According to PET-MAD-S 1.6 (machine-learned potential), Ca2MoWO8 (I-4) (remark: without LO-TO splitting) has a highest optical phonon frequency at Γ of 913 cm⁻¹.

According to vdW-DF-C09, B2NAs (#187) (using the B2NP cell parameters) (remark: without LO-TO splitting) has a highest optical phonon frequency at Γ of 1355 cm⁻¹.

At the PBEsol level, InGaAs2 (P3m1) (-1% biaxial strain in the (0001) plane) (remark: without LO-TO splitting) shows a highest optical phonon frequency at Γ of 251 cm⁻¹.

According to MACE-MPA-0 (machine-learned potential), Ba2BiVO6 (#6) (remark: without LO-TO splitting) has a highest optical phonon frequency at Γ of 763 cm⁻¹.

According to PET-OMat-S (machine-learned potential), CdCuW2O8 (#3) (remark: without LO-TO splitting) has a highest optical phonon frequency at Γ of 830 cm⁻¹.

At the r2SCAN level, ordered TaSi0.5Ge0.5 (#25) (under uniaxial strain of +0.5% in the [010] direction) (remark: without LO-TO splitting) shows a highest optical phonon frequency at Γ of 369 cm⁻¹.

According to PET-OMAD-S+D3(BJ) (machine-learned potential), Hf2As2S (P-3m1) (remark: doubtful: it relaxed to a cell whose proportions differ from the given one's by over 8%; without LO-TO splitting) has a highest optical phonon frequency at Γ of 327 cm⁻¹.

According to PBEsol, ordered MgS0.75Te0.25 (#156) (remark: without LO-TO splitting) has a highest optical phonon frequency at Γ of 384 cm⁻¹.

At the PET-MAD-S 1.6 (machine-learned potential) level, V3PdCu3Zn (#99) (remark: without LO-TO splitting) shows a highest optical phonon frequency at Γ of 289 cm⁻¹.

At the PBE level, ordered Sn0.5Ge0.5 (#166) (remark: without LO-TO splitting) shows a highest optical phonon frequency at Γ of 237 cm⁻¹.

At the MACE-MPA-0 (machine-learned potential) level, Li2PBiO6 (R3) (remark: without LO-TO splitting) shows a highest optical phonon frequency at Γ of 657 cm⁻¹.

According to PET-OMat-S (machine-learned potential), CaPd2As2 (#139) (-4.5% biaxial strain parallel to (001), zero out-of-plane strain) (remark: without LO-TO splitting) has a highest optical phonon frequency at Γ of 281 cm⁻¹.

According to PBE, Zn3SSe2 (#119) (remark: without LO-TO splitting) has a highest optical phonon frequency at Γ of 283 cm⁻¹.

According to PET-MAD-S 1.6 (machine-learned potential), MgCu2GeTe4 (#82) (remark: without LO-TO splitting) has a highest optical phonon frequency at Γ of 266 cm⁻¹.

According to SevenNet-l3i5 (machine-learned potential), Pb3Ge5 (#156) (remark: doubtful: it relaxed to a cell whose proportions differ from the given one's by over 8%; without LO-TO splitting) has a highest optical phonon frequency at Γ of 219 cm⁻¹.

According to PBEsol, ZrNi2 (#227) (remark: without LO-TO splitting) has a highest optical phonon frequency at Γ of 353 cm⁻¹.

According to PET-MAD-S 1.6 (machine-learned potential), α-Ta2C (under biaxial strain of -1.5% in the (0001) plane) (remark: without LO-TO splitting) has a highest optical phonon frequency at Γ of 619 cm⁻¹.

At the PW91 level, a two-dimensional (2D) nanosheet of NiO2 (remark: without LO-TO splitting) shows a highest optical phonon frequency at Γ of 641 cm⁻¹.

At the PET-MAD-S 1.6 (machine-learned potential) level, GaInPSb (#160) (under uniaxial strain of -0.8% in the [0001] direction) (remark: without LO-TO splitting) shows a highest optical phonon frequency at Γ of 335 cm⁻¹.

According to rev-vdW-DF2, BN (#187) (under biaxial strain of -0.8% in the (0001) plane) (remark: without LO-TO splitting) has a highest optical phonon frequency at Γ of 1389 cm⁻¹. Experimentally, unstrained BN (hexagonal, AA' stacking, P63/mmc) has a highest zone-centre phonon of 1366 cm⁻¹ (Raman spectroscopy).

At the r2SCAN level, Al2NP (#115) (remark: without LO-TO splitting) shows a highest optical phonon frequency at Γ of 534 cm⁻¹.

According to PBEsol, a two-dimensional (2D) nanosheet of WS2 (isotropic in-plane strain of +3%) (remark: without LO-TO splitting) has a highest optical phonon frequency at Γ of 423 cm⁻¹.

At the PBEsol level, Sr2ZrTiO6 (#38) (remark: without LO-TO splitting) shows a highest optical phonon frequency at Γ of 768 cm⁻¹.

At the SevenNet-l3i5 (machine-learned potential) level, FeSi-type RuSi (P213) (remark: without LO-TO splitting) shows a highest optical phonon frequency at Γ of 421 cm⁻¹.

According to PET-OMat-S (machine-learned potential), RuFeTe2Se2 (#10) (remark: without LO-TO splitting) has a highest optical phonon frequency at Γ of 279 cm⁻¹.

At the PBEsol level, rhombohedral GeSe (R3m) (-1% biaxial strain in the (0001) plane) (remark: without LO-TO splitting) shows a highest optical phonon frequency at Γ of 124 cm⁻¹. Experimentally, unstrained GeSe (gamma, hexagonal layered, P63mc) has a highest zone-centre phonon of 269 cm⁻¹ (Raman spectroscopy).

According to MACE-MPA-0 (machine-learned potential), Ta2NbVC3 (R3m) (remark: without LO-TO splitting) has a highest optical phonon frequency at Γ of 656 cm⁻¹.

At the PBEsol level, B1 MgSe (remark: without LO-TO splitting) shows a highest optical phonon frequency at Γ of 190 cm⁻¹.

At the PBEsol level, ordered CdSe0.75Te0.25 (#156) (+3% [0001] uniaxial strain, lateral dimensions fixed) (remark: without LO-TO splitting) shows a highest optical phonon frequency at Γ of 183 cm⁻¹.

At the SevenNet-0 (machine-learned potential) level, KLiNb2O6 (#155) (remark: without LO-TO splitting) shows a highest optical phonon frequency at Γ of 861 cm⁻¹.

At the PET-OMat-S (machine-learned potential) level, ZrWGe2Si2 (#5) (remark: without LO-TO splitting) shows a highest optical phonon frequency at Γ of 381 cm⁻¹.

At the PET-OMat-S+D3(BJ) (machine-learned potential) level, In3GaSe3S (#156) (under biaxial strain of +2.4% in the (0001) plane) (remark: without LO-TO splitting) shows a highest optical phonon frequency at Γ of 260 cm⁻¹.